Q: What does DFT-r2SCAN give for wolframite-type ZnMoO<sub>4</sub>?
A: The mean atomic volume is 10.9 Å³/atom.
When ZnMoO4 (P-1) is measured, the volume is 14.27 Å³/atom (diffraction).